DFT results

Formula, Space group, System, Theory, Remark, Result, measured
monoclinic ordered TiGe0.5Si1.5, C2, -, PBE, -, min. internuclear distance 2.556 angstrom, -
cubic ordered Mg0.75Zn0.25Te, P-43m, "Hg(Mg) center, site fraction 1/12", PBE, -, a 6.436 angstrom; average nearest-neighbor distance at the 4-coordinate dopant site 2.872 angstrom; relative change in volume per atom 0.383 %, -
cubic CaCo4MgS8, F-43m, -, LDA, -, enthalpy of formation -0.85 eV/atom, -
cubic CNb4Si3, Pm-3m, -, PBE, -, calculated energy gap 0.00 eV, -
(11-20)-oriented trigonal AlGa2P2Sb surface, P3m1, thickness t = 6.1 Å, PBE, -, electron affinity χ 4.77 eV, -
LiGaSi, F-43m, -, PBEsol, "doubtful: differences from other cells or methods may come from unequal k-meshes, smearings or other settings", G_VRH 45.32 GPa; E_Hill 110.1 GPa; C11 110.1 GPa; C12 41.53 GPa; C44 54.63 GPa, -
rhombohedral Ag4Li2MgZn, R-3m, "neutral Li(Mg) center, 32 atoms per supercell", PBE, -, mean density of states in a window of roughly ±0.4 eV centred on E_F 0.306 states/eV per atom, -
Hf2Zr2CN3, P-6m2, -, PBEsol, -, mean density of states in a window of roughly ±0.4 eV centred on E_F 0.266 states/eV per atom, -
tetragonal cobalt(II) antimonate, P42/mnm, -, PBEsol, -, a 4.660 angstrom; cell length c 9.378 angstrom; mass per unit volume 6.499 g/cm³; average nearest-neighbor distance 2.006 angstrom; min. internuclear distance 2.005 angstrom, "a = 4.65, c = 9.276 Å (trirutile)"
orthorhombic Al5PtTh2, Amm2, -, r²SCAN, -, enthalpy of formation -0.64 eV/atom, -
BaSrTi2O6, Pm, "N substituting for O (site 4 of 4), 1 in 18", PBEsol, -, maximum site-projected spin moment 0.561 Bohr magnetons, -
monoclinic C4Cr2Nb5Ti, Pm, -, r²SCAN, -, calculated energy gap 0.00 eV, -
rhombohedral Se2SnZn, R3m, "ultrathin sheet, 3 ML", PBE+D3(BJ), doubtful, electron affinity χ 3.98 eV, -
rhombohedral germanium carbide, R-3m, -, PET-OMat-S (machine-learned potential), -, volume per atom 12.6 Å³/atom, -
gallium monoselenide, -, "neutral V(Se) center in a sheet, 32 atoms per supercell", PBEsol, -, calculated maximum gap around the Fermi energy 1.453 eV; calculated energy separation between the highest filled and lowest empty states 1.453 eV, -
(11-20)-oriented rhombohedral As2BGa surface, R3m, thickness t = 5.5 Å, PBEsol, -, work function φ 5.06 eV, -
monoclinic Hf3S4Se2, Cm, -, MACE-MPA-0+D3(BJ) (machine-learned potential), -, G_VRH 25.51 GPa; E_Hill 62.77 GPa; ν (Hill average) 0.230, -
hexagonal Ge2Pd3Pt3Si, P-6, -, PBEsol, -, mass per unit volume 13.42 g/cm³; average nearest-neighbor distance 2.475 angstrom; a 6.513 angstrom; cell length c 3.632 angstrom; mean Si–neighbor distance (9 nearest neighbors) 2.546 angstrom; mean Ge–neighbor distance (9 nearest neighbors) 2.602 angstrom, -
(11-20)-oriented trigonal ordered CdSe0.5Te0.5 surface, P3m1, thickness t = 9.1 Å, PBE+D3, doubtful: it includes the strain energy of another functional's geometry, surface energy 0.31 J/m2, -
tetragonal BaCaO6Zr2, I-42m, -, LDA, doubtful: it includes the strain energy of another functional's geometry, ΔE_mix vs. I4/mcm BaZrO3 and I4/mcm CaZrO3 12.42 meV atom⁻¹, -
(100)-oriented monoclinic Co6Pd surface, C2/m, thickness t = 3.9 Å, MEAM (force field), -, surface energy 2.18 J/m2, -
cubic ordered Zn0.75Hg0.25Te, P-43m, -, Stillinger-Weber (force field), -, bulk modulus B 53 GPa, -
monoclinic titanium trialuminide, C2/m, "Na(Ti) center, site fraction 1/8", r²SCAN, doubtful: it includes the strain energy of another functional's geometry, ΔE_sub 2.70 eV, -
orthorhombic AlBiNiPd, Pmn21, -, PET-OMat-S (machine-learned potential), -, bulk modulus B 103 GPa, -
fcc nickel, -, -, r²SCAN, -, mean density of states in a window of roughly ±0.4 eV centred on E_F 1.173 states/eV per atom; spin polarisation near the Fermi level -77.43 %; maximum site-projected spin moment 0.835 Bohr magnetons, "ordered moment 0.6 μB (fcc, for Ni, 0 K, neutron diffraction)"
tetragonal aluminum monophosphide, I-4m2, "Pb(Al) center, -2% (001) epitaxial strain, dopant fraction 1/16", r²SCAN, doubtful, net spin magnetisation per cell 0.926 Bohr magnetons, -
tetragonal lithium indate, -, "Zn(Li) center, with 25% zinc", PBE, -, calculated maximum gap around the Fermi energy 1.065 eV; calculated energy separation between the highest filled and lowest empty states 0.000 eV, "undoped LiInO2 (tetragonal, I41/amd): band gap 4.0 eV (powder, UV-vis diffuse reflectance)"
(001)-oriented monoclinic ordered NiGe0.5Si0.5 surface, P21, thickness t = 9.4 Å, PBE, -, work function φ 4.50 eV, -
trigonal C3Ta2Zr, P-3m1, -, vdW-DF-cx, doubtful: it includes the strain energy of another functional's geometry, enthalpy of formation -0.87 eV/atom, -
Cu2O, Pn-3m, "Pb substituting for Cu, 1 in 16", r²SCAN+D3(BJ), -, calculated maximum gap around the Fermi energy 0.819 eV; calculated energy separation between the highest filled and lowest empty states 0.000 eV, undoped Cu2O (Pn-3m): band gap 2.0 eV (0 K)
(11-20)-oriented trigonal AlGaInN3 surface, P3m1, thickness t = 9.8 Å, vdW-DF2, -, electron affinity χ 4.51 eV, -
hcp Ag, P63/mmc, "(0001) surface, 14.4 Å film", PBEsol, doubtful: it includes the strain energy of another functional's geometry, surface energy 0.99 J/m2, Ag (Fm-3m): mean surface energy 1.14 J/m² (crystal-vapour)